Simulation summary

According to diffusion Monte Carlo on cohesion (with LDA's fixed nodes, against r²SCAN), CaMg3O4 [Cmmm] has a DMC correction to E_coh of -0.12 eV/atom. According to DFT (r2SCAN), L12 trinickel aluminide has a V/N of 11 Å3/atom. At the AFQMC on cohesion (with the RPA's size correction) level, CuAl2AsSe2 [I-4m2] shows an AFQMC cohesive energy of 3.901 eV/atom and a relative correlation contribution to the cohesive energy of 41 %. According to diffusion Monte Carlo on cohesion (with LDA's fixed nodes, against r²SCAN), Li2BaSiTe4 [I-42m] has a DMC correction to E_coh of 0.08 eV/atom. At the r²SCAN+rVV10 level, lithium strontium antimonide (LiSrSb) [Pnma] shows a total magnetic moment per atom of 0.0 μ_B/atom. At the DFT (r2SCAN) level, SnO2 [I-42d] shows a density of 3.73 g/cm³, an E_compound − E_competing phases of 465 meV atom⁻¹ and a cohesive energy per atom of 4.38 eV/atom. In the lab, SnO2 (tetragonal, P42/mnm) shows a density of 6950 kg/m³, or 6.95 g/cm³ (293 K) and a cohesive energy of 1370 kJ/mol (atomization energy at 0 K). According to G0W0@r²SCAN (with r²SCAN's spin-orbit coupling added), strontium yttrium tantalate (Sr2YTaO6) [I4/m] has a calculated spin-orbit-corrected G0W0 minimum direct gap of 6.06 eV and a calculated G₀W₀+SOC gap difference Eg(direct) − Eg(fundamental) of 0.06 eV. According to DFT (r2SCAN), fluorite-type lead fluoride has a density of 7.84 g/cm³, an E_compound − E_competing phases of -196 meV atom⁻¹ and a cohesive energy per atom of 4.08 eV/atom. When it is measured, the density is 7.66 g/cm³ (CaF2 type). When PbF2 (phase not stated) is measured, the cohesive energy is 3.51 eV per atom (heats of formation). According to rev-vdW-DF2, BiSbTe3 [R3m] has a total magnetic moment per atom of 0.0 μ_B/atom. At the DFT (r2SCAN) level, Cu3ScSe3 [R-3] shows a density of 6.07 g/cm³, an E_compound − E_competing phases of 24 meV atom⁻¹ and a cohesive energy per atom of 4.11 eV/atom. When Cu3ScSe3 (trigonal, Cu2Gd2/3Se2 type) is measured, the density is 6.34 g/cm³ (X-ray). According to r²SCAN+rVV10, the Rb-Ti-Bi compound RbTi3Bi5 [P6/mmm] (treated as non-magnetic) has a density of 7.96 g/cm³, a cohesive energy per atom of 3.51 eV/atom and a DOS at the Fermi level of 0.504 per eV per atom. At the DFT (r2SCAN) level, holmium nickel germanide (HoNiGe) [Pnma] (remark: 4f moments left out) shows a total magnetic moment per atom of 0.0 μ_B/atom. At the DFT (r2SCAN) level, the (010) face of lithium copper vanadium oxide (Li3CuV4O12) [C2] shows a surface energy of 0.5 J/m^2. At the DFT (r2SCAN) level, the (013) face of Fe-Ga-Al compound Fe3GaAl2 [Pmmm] shows a surface energy of 1.8 J/m^2. According to DFT (r2SCAN), scandium sulfide (Sc3S2) [R-3m] has a maximum on-site magnetic moment of 0.24 μB, a net magnetization of 0.10 T, an abs(P(EF)) of 37 % and an energy gain of the FM state over the most stable alternative spin configuration of 6 meV per magnetic atom. At the r²SCAN+U level, strontium iron aluminum oxide (Sr2FeAlO6) [P4/mmm] shows a V/N of 11 Å3/atom. According to DFT (r2SCAN), titanium tin carbide MAX phase(10-12) surface has a surface energy of 1.8 J/m^2. According to derived from diffusion Monte Carlo on cohesion (with LDA's fixed nodes) and from the RPA on formation and cohesion (on r²SCAN's orbitals), (C5H9N2)(HF2) [P21/m] has a cohesive-energy deficit in the random-phase approximation (RPA) of 0.24 eV/atom. According to DFT (r2SCAN), K2NiF4-type Sr2MnO4 has a bulk modulus K of 139 GPa. In the lab, it shows a bulk modulus of 129 GPa (layered perovskite, quoted from earlier high-pressure experiment). According to the RPA on the bulk modulus (on r²SCAN's orbitals), strontium rhodium platinum boride (Sr2Rh4PtB4) [Fmmm] has a bulk modulus K calculated within the RPA of 166 GPa. At the r²SCAN+rVV10 level, LaPdBi [F-43m] shows a density of 9.23 g/cm³, an E_compound − E_competing phases of -83 meV atom⁻¹ and a cohesive energy per atom of 4.83 eV/atom. At the DFT (r2SCAN) level, CaAs2O6 [P-31m] shows a bulk modulus K of 133 GPa. According to DFT (r2SCAN), SrZrSi2O7(100) surface [P21/c] has a VBM depth below vacuum of 6.8 eV. At the r²SCANh level, NiCrTiS4 [Cm] shows a V/N of 17 Å3/atom. According to r²SCAN+U, copper zinc tungsten oxide (CuZnW2O8) [P-1] has a bulk modulus K of 141 GPa. At the PBEsol+DMFT at 600 K with a fixed double counting level, ScCoSi [Pnma] shows a DMFT magnetic-ion character of the band-edge states (lesser of the two edge values, 0 if there is no gap or a broad band defines it) of 0.00 %. According to AFQMC on the volume (with the RPA's size correction), titanium tin oxide (TiSnO4) [P-421m] has an equilibrium volume V0 from auxiliary-field QMC of 11.14 Å3/atom, a ΔV/V (AFQMC − DFT) of -1.1 % and a B_AFQMC of 224.7 GPa. According to DFT (r2SCAN), Na10O3Cl4 [I4/mmm] has a V/N of 19 Å3/atom. According to rev-vdW-DF2, lanthanum palladium antimonide (LaPdSb2) [P4/nmm] has a V/N of 26 Å3/atom. According to DFT (r2SCAN), the (10-11) face of zirconium gallium nitride (Zr2GaN) [P63/mmc] has a surface energy of 1.7 J/m^2. According to DFT (r2SCAN), cobalt gallium boride (Co3Ga2B2) [Cmmm] has a V/N of 10 Å3/atom. According to DFT (r2SCAN), NiAs-type titanium monoantimonide [P63/mmc] (remark: the magnetic order is undecided) has a total magnetic moment per atom of 0.0 μ_B/atom.